Calculated properties

1. Hf2TaC2N (space group P-3m1, trigonal): PBE mean density of states in a window of roughly ±0.2 eV centred on E_F 0.251 states/eV per atom
2. Ga3P2As (space group P3m1, trigonal): PBEsol m_h* (harmonic average over directions) 0.165 m_e, shear modulus (VRH average) 49.51 GPa, Young's modulus (Voigt–Reuss–Hill average) 122.8 GPa, C11 153.3 GPa, C12 46.16 GPa
3. gamma-TiAl (space group P4/mmm), at 8 GPa: PET-OMAD-S (machine-learned potential) C44 132.4 GPa, Poisson's ratio (Hill) 0.275, longitudinal acoustic velocity (polycrystalline average) 7.426 km/s, S-wave velocity of the polycrystalline material 4.136 km/s, θ_D from elastic constants 558.8 K [observed: TiAl (γ, P4/mmm) at ambient pressure: Poisson's ratio 0.238]
4. BP (space group P6_3/mmc, hexagonal): PBE mean density of states in a window of roughly ±0.2 eV centred on E_F 0.269 states/eV per atom, mean Fermi speed 10.53 10⁵ m/s
5. AuGa2 (space group Fm-3m), at 10 GPa: PBEsol mean density of states in a window of roughly ±0.2 eV centred on E_F 0.270 states/eV per atom, mean Fermi speed 11.68 10⁵ m/s, unscreened plasma energy averaged over polarisation directions 7.887 eV, orientationally averaged ρλ figure of merit 10.56 10⁻¹⁶ Ω m²
6. cubic Cs2AgBiCl6: LDA theoretical lowest direct band-gap energy E_dir 2.572 eV
7. ZnO (space group F-43m), -2% biaxial strain in the (001) plane: r²SCAN average electron effective mass 0.18 m_e [observed: unstrained ZnO (hexagonal, P63mc): electron mass 0.27 m_e (300 K)]
8. TaSi2C3 (space group P3m1, trigonal): PBEsol theoretical band gap 0.00 eV
9. γ-MoC (space group P-6m2), -1.5% uniaxial strain along [11-20]: PBEsol resistivity ρ at 300 K 7.6 uOhm cm [observed: unstrained MoC (hexagonal): resistivity 50 μΩ cm]
10. zinc-blende BAs: PBEsol m_h* (harmonic average over directions) 0.232 m_e, shear modulus (VRH average) 129.1 GPa, Young's modulus (Voigt–Reuss–Hill average) 295.8 GPa, C11 276.8 GPa, C12 70.62 GPa [observed: shear modulus 128 GPa (zincblende, single crystal, averaged), Young's modulus 388 GPa (cubic, single crystal), C11 291 GPa (single crystal, 295 K, picosecond interferometry), C12 79.5 GPa (zinc blende, single crystal, from C11 and literature bulk modulus)]
11. B1 TaC, -0.5% biaxial strain in the (001) plane: revPBE average volume per atom 11.3 Å^3/atom [observed: unstrained TaC (Fm-3m): volume 11.04 Å³/atom (diffraction)]
12. BGaP2 (space group P-4m2): r2SCAN+D3(BJ) m_h* (harmonic average over directions) 0.243 m_e